Computed values

| compound | symmetry | case | theory | theoretical bandgap [eV] | measured |
|---|---|---|---|---|---|
| GaAlO3 | R-3 | (11-20) surface, 4.9 Å film | DFT-LDA | 2.1 | GaAlO3 (alloy, R-3c): band gap = 6.45 eV (film, XPS energy-loss onset) |